Calculated properties

HfTi2CrC2N2 (Cm, no. 8), 4/4 SL
functional: r²SCAN
electronic density of states near the Fermi level (within about 0.4 eV): 0.231 states/eV per atom
spin polarization P close to the Fermi level: -10.26 %
largest on-site spin moment: 2.430 μ_B

Zr6CN2 (P-31m, no. 162)
functional: HLE17
calculated VBM–CBM gap: 0.00 eV

ordered IrRh2Al1.5Ga1.5 (Pmmm, no. 47), 1/1 SL
functional: r2SCAN+SOC
electronic density of states near the Fermi level (within about 0.4 eV): 0.336 states/eV per atom

ordered Zn0.5Cd0.5S (P4/mmm, no. 123), 1/1 SL
functional: r²SCAN
electronic density of states near the Fermi level (within about 0.4 eV): 0.186 states/eV per atom

CuNb5 (Cmmm, no. 65)
functional: r²SCAN
electronic density of states near the Fermi level (within about 0.4 eV): 0.992 states/eV per atom

Pd3Se (Cmcm)
functional: HSE06
volume per atom: 16.5 A^3/atom

PdPtSi (P4/nmm, no. 129)
functional: LDA
remark: doubtful: it includes the strain energy of another functional's geometry
formation energy per atom: -0.63 eV per atom

Cu3TiHf (P2_1/m, no. 11), 2/2 SL
functional: r²SCAN
calculated VBM–CBM gap: 0.00 eV

ordered Fe2In0.5Ga0.5 (P-3m1, no. 164), 2/2 SL
functional: LDA
electronic density of states near the Fermi level (within about 0.4 eV): 0.655 states/eV per atom
spin polarization P close to the Fermi level: -21.43 %
largest on-site spin moment: 2.166 μ_B
spin-orbit-induced magnetic anisotropy energy (positive for an easy axis): -0.038 meV atom⁻¹
MAE density (easy axis if positive): -0.494 MJ/m³
orbital moment of the most magnetic element: 0.050 μ_B

Ni2SrGe (R-3m, no. 166)
functional: rev-vdW-DF2
electronic density of states near the Fermi level (within about 0.4 eV): 0.630 states/eV per atom

CuPdTi2Hf2 (Cmm2, no. 35), 2/2 SL
functional: PBEsol
electronic density of states near the Fermi level (within about 0.4 eV): 0.678 states/eV per atom

ordered PbSn2S2Te0.5Se0.5 (Cm, no. 8), 1/1 SL
functional: PET-MAD-S 1.6 (machine-learned potential)
volume per atom: 29.5 A^3/atom

fluorite-type tin dioxide
functional: PBEsol
formation energy per atom: -1.51 eV per atom
measured: SnO2 (tetragonal, P42/mnm): formation enthalpy -580.7 kJ/mol (298 K)

B1 indium nitride
functional: rev-vdW-DF2
volume per atom: 13.1 A^3/atom
measured: InN (P63mc): volume 15.39 Å³/atom (diffraction)

monoclinic Cu2SiS3
functional: PBEsol
directionally averaged hole effective mass (harmonic mean): 0.545 m_0

GaNi3Te2, atomically thin sheet, parallel-stacked bilayer, Te on top of Te
functional: HISS
calculated VBM–CBM gap: 0.00 eV

ordered YSn0.5Ge0.5 (C2/m, no. 12), 4/4 SL
functional: PBEsol
formation energy per atom: -0.90 eV per atom

CoSe (cobalt(II) selenide), atomically thin sheet, bilayer, parallel stacking, Se above a hollow site
functional: r2SCAN+rVV10
length of lattice vector a: 3.684 Å
average nearest-neighbour interatomic distance: 2.263 Å
distance between the outermost atomic planes: 9.235 Å
vertical separation of the two layer centers: 6.184 Å

NiSi2 (nickel disilicide) (Fm-3m, no. 225)
functional: MVS
electronic density of states near the Fermi level (within about 0.4 eV): 0.253 states/eV per atom

ordered NbCoSi0.5Ge0.5 (P2_1/m, no. 11), 2/2 SL
functional: MACE-MPA-0 (machine-learned potential)
volume per atom: 13.9 A^3/atom

CuSiAsS (R3m, no. 160)
functional: PBEsol
formation energy per atom: -0.30 eV per atom

ordered RhAl0.5In0.5 (Fm-3m, no. 225), 1/1 SL
functional: r²SCAN
density: 9.641 g/cm^3
average nearest-neighbour interatomic distance: 2.689 Å
length of lattice vector a: 6.210 Å
mean nearest-neighbour (NN) distance of indium for a coordination number of 8: 2.689 Å
mean nearest-neighbour (NN) distance of aluminum for a coordination number of 8: 2.689 Å

InPt5 (Cmmm, no. 65)
functional: r²SCAN
remark: doubtful: the average over energy may be far from the value at the Fermi level itself, and can even change the other way
electronic density of states near the Fermi level (within about 0.4 eV): 0.785 states/eV per atom

Sn2Pd5Ag5 (Pmmm, no. 47), 1/1 SL
functional: r²SCAN
mean nearest-neighbour (NN) distance of silver for a coordination number of 12: 2.877 Å